Compound & Symmetry & Case & Method & Remark & Magnetization M [Bohr magnetons per atom] & lab value \\
\hline
CoPt3 & I4/mmm & - & r²SCAN+rVV10 & - & 0.8 & Co0.25Pt0.75 (Pm-3m): saturation moment per atom = 0.7 μB \\
Na2ReI6 & P-31m & - & rVV10 & not the ground state & 0.3 & - \\
CoSi(100) & Pnma & 10.6 Å film & PBEsol+SOC & - & 0.3 & - \\
La2NiO6Ti(010) & P21/c & 8.3 Å film & DFT-r2SCAN & - & 0.2 & - \\
Ag2Cr2S6Si(010) & C2/m & 15.4 Å film & DFT-HSE06 & not the ground state & 0.5 & - \\
Al2CeGe2 & P-3m1 & - & MS-PBEl & - & 0.2 & - \\
H2O5V2(100) & C2/m & 17.9 Å film & DFT-PBEsol & - & 0.2 & - \\
Ni(0001) & R-3m & 12.0 Å film & DFT-r2SCAN & - & 0.8 & - \\
ErH3O3(0001) & P63/m & 7.0 Å film & DFT-r2SCAN & not the ground state & 0.4 & - \\
MnPdS2(11-20) & R-3m & 7.8 Å film & DFT-r2SCAN & - & 0.8 & - \\
USiO4 & I41/a & - & PBEsol+SOC & - & 0.3 & - \\
Cr4S8Sn(001) & F-43m & 15.0 Å film & HSEsol & - & 0.9 & - \\
BaCrO4Sr & P21/m & - & HISS & - & 0.3 & - \\
TaMnRuGa & F-43m & - & OFR2 & - & 0.2 & - \\
Co3FeNi8(10-10) & P-31m & 3.7 Å film & GAM & - & 1.2 & - \\
Mn2O6Ti & P-31m & - & DFT-HSE06 & not the ground state & 0.7 & - \\
NbO8Ti2V & Imm2 & - & DFT (LDA) & - & 0.2 & - \\
Cl2F2KV & P4/mmm & - & DFT-HSE06 & - & 0.3 & - \\
CrN3U2(010) & Immm & 7.4 Å film & DFT-PBEsol & doubtful & 0.6 & - \\
FeCoAl2 & - & (110) film, about 8 Å thick & DFT-r2SCAN & - & 0.5 & - \\
Gd2O3 & - & film with its surfaces parallel to the (11-20) planes, about 7 Å thick, with Sc for the outermost Gd & DFT-r2SCAN & - & 1.4 & - \\
CoIrSiTi(110) & F-43m & 6.3 Å film & DFT-PBEsol & not the ground state & 0.0 & - \\
Ni5Sn & Cmmm & - & DFT-r2SCAN & doubtful & 0.3 & - \\
AuSnU(11-20) & P63/mmc & 10.0 Å film & BEEF-vdW & - & 1.1 & - \\
Ir3Co & P-6m2 & (11-20) surface, 5.4 Å film & DFT-PBEsol & - & 0.5 & - \\
TlMnSbI6 & P312 & (11-20) surface, 3.8 Å film & DFT-r2SCAN & - & 0.6 & - \\
Co4Ni5(001) & I4/mmm & 3.5 Å film & DFT-r2SCAN & - & 1.4 & - \\
CoFeMn2 & - & film with its surfaces parallel to the (11-20) planes, about 7 Å thick, with Ni for the outermost Mn & HSEsol & - & 2.8 & - \\
V4SbSe8 & F-43m & - & DFT-PBEsol & - & 0.3 & - \\
Cs2IrFCl5 & I4mm & - & DFT-r2SCAN & - & 0.1 & - \\
Fe3Hf2Sn & P63/mmc & - & r²SCAN+SOC & - & 0.8 & - \\
HfN5VZr3 & I4mm & - & DFT-HSE06 & not the ground state & 0.2 & - \\